How well do first-principles methods describe C4H8N10O6 (P21/c)?

Volume. Measurements give 9.78 Å³/atom (173 K, diffraction). Calculations give 9.09 Å³/atom with r²SCAN+rVV10.